DFT results

At the HSE06 hybrid DFT level, ZrS2 (P63mc) shows a calculated min. direct gap of 2.42 eV and a calculated energy gap including spin-orbit interaction of 1.77 eV. When ZrS2 (1T octahedral layered, P-3m1) is measured, the band gap is 1.68 eV.

According to HSE06 hybrid DFT, HgRbClF2 (P4/mmm) has a calculated min. direct gap of 3.71 eV, a calculated energy gap including spin-orbit interaction of 1.60 eV and a calculated direct gap E_g,dir with spin-orbit coupling included of 3.67 eV.

According to HSE06 hybrid DFT, SnZnO2 (C2/m) has a calculated min. direct gap of 2.81 eV, a calculated energy gap including spin-orbit interaction of 2.39 eV and a calculated direct gap E_g,dir with spin-orbit coupling included of 2.81 eV.

At the HSE06 hybrid DFT level, InCl4 (C2/m) shows a calculated min. direct gap of 4.27 eV and a calculated energy gap including spin-orbit interaction of 4.24 eV.

At the HSE06 hybrid DFT level, CuCd2GaSe4 (I-42m) shows a calculated min. direct gap of 1.37 eV and a calculated energy gap including spin-orbit interaction of 1.34 eV.

According to HSE06 hybrid DFT, InB3O6 (Ibam) has a calculated min. direct gap of 4.71 eV and a calculated energy gap including spin-orbit interaction of 4.29 eV.

According to HSE06 hybrid DFT, CdBi2O2Se2 (P4_2/nmc) has a calculated min. direct gap of 2.08 eV, a calculated energy gap including spin-orbit interaction of 1.45 eV and a calculated direct gap E_g,dir with spin-orbit coupling included of 1.64 eV.

According to r2SCAN meta-GGA, CmAlH6 (R-3m) has a calculated min. direct gap of 2.81 eV.

At the HSE06 hybrid DFT level, K5Br4F (I4/mmm) shows a calculated min. direct gap of 5.36 eV, a calculated energy gap including spin-orbit interaction of 5.19 eV and a calculated direct gap E_g,dir with spin-orbit coupling included of 5.19 eV.

At the HSE06 hybrid DFT level, Y2YbSe4 (Pnma) shows a calculated min. direct gap of 1.03 eV, a calculated energy gap including spin-orbit interaction of 0.52 eV and a calculated direct gap E_g,dir with spin-orbit coupling included of 0.52 eV.

At the HSE06 hybrid DFT level, Al3Tl2NaF12 (R-3m) shows a calculated min. direct gap of 6.97 eV, a calculated energy gap including spin-orbit interaction of 6.61 eV and a calculated direct gap E_g,dir with spin-orbit coupling included of 6.64 eV.

According to HSE06 hybrid DFT, AlSr2NaAs3 (C2/m) has a calculated min. direct gap of 0.62 eV, a calculated energy gap including spin-orbit interaction of 0.60 eV and a calculated direct gap E_g,dir with spin-orbit coupling included of 0.60 eV.